Calculated properties

| Formula | Space group | System | measured | Method | Remark | Result |
|---|---|---|---|---|---|---|
| Hf3VCN3 | #107 | - | - | TPSS | not the ground state | density of states N(E) averaged over approximately EF ± 0.2 eV 0.355 states/eV per atom; near-EF spin polarization 33.26 %; largest atomic spin magnetic moment 1.694 μ_B |
| Zr3In2Si | #123 | on the lattice of Zr3In2Al | - | DFT (r2SCAN) | - | bulk resistivity × MFP, c direction 62.52 10⁻¹⁶ Ω m² |
| LaAuAl | #189 | - | - | DFT (PBEsol) | without LO-TO splitting | highest optical phonon frequency at Γ 262 cm-1 |
| ilmenite-type ZnGeO3 | - | +3% biaxial strain in the (11-20) plane | - | DFT (r2SCAN) | doubtful: two programs disagree under PBEsol | ⟨σ∥⟩ (tension positive) 6.967 GPa |
| Si3C | #44 | - | - | TPSS | - | density of states N(E) averaged over approximately EF ± 0.2 eV 0.115 states/eV per atom |
| GeSi5 | #44 | - | - | SOGGA11-X | - | theoretical energy gap 2.73 eV |
| Cs2SnCl2I2 | #139 | - | - | PET-OMAD-S (machine-learned potential) | - | E_form -1.47 eV per atom |
| YAgSn2S4 | #10 | -1% uniaxial strain along [001] | - | DD-r²SCANH | - | theoretical energy gap 1.13 eV |
| LaY3Pd4O10 | #6 | +1.2% biaxial strain in the (001) plane | - | DFT (PBEsol) | - | volume 12.7 Å³ per atom |
| YSb | #194 | - | - | hybrid DFT (HSE06) | doubtful | density of states N(E) averaged over approximately EF ± 0.2 eV 0.232 states/eV per atom; average electron speed at the Fermi level 4.625 10⁵ m/s |
| AlB2-type CrB2 | - | +0.75% shear strain between [1-100] and [11-20] | unstrained CrB2 (hexagonal C32 (AlB2-type), P6/mmm): ordered moment 0.5 μB (single crystal, for Cr, neutron scattering) | MS-B86bl | - | density of states N(E) averaged over approximately EF ± 0.2 eV 0.442 states/eV per atom; average electron speed at the Fermi level 3.280 10⁵ m/s; near-EF spin polarization 61.27 %; largest atomic spin magnetic moment 2.000 μ_B; strain energy 0.319 meV per atom; stress in shear 1.683 GPa |
| Au2B | #194 | - | - | SevenNet-0 (machine-learned potential) | doubtful: it relaxed to a cell whose proportions differ from the given one's by over 8% | elastic modulus C44 18.40 GPa; ν (Hill average) 0.422; longitudinal wave speed cL in a polycrystal 3.451 km s⁻¹; shear sound speed (polycrystalline) 1.264 km s⁻¹; θD^el 171.7 K |
| Cd5S3Te2 | #119 | -1.5% uniaxial strain along [001] | - | Stillinger-Weber (force field) | - | strain energy 1.201 meV per atom; uniaxial stress (tension positive) -0.904 GPa |
| Ge2N2O | Cmc21 | -2% uniaxial strain along [010] | unstrained Ge2N2O (Cmc21): volume 13.68 Å³/atom (diffraction) | DFT (PBEsol) | - | volume 13.6 Å³ per atom |
| AlAs | #136 | - | AlAs (cubic, F-43m): band gap 2.16 eV (indirect) | hybrid DFT (HSE06) | - | theoretical energy gap 2.06 eV |
| SrCuAsF | #129 | - | - | DFT (LDA) | - | density of states N(E) averaged over approximately EF ± 0.2 eV 0.385 states/eV per atom |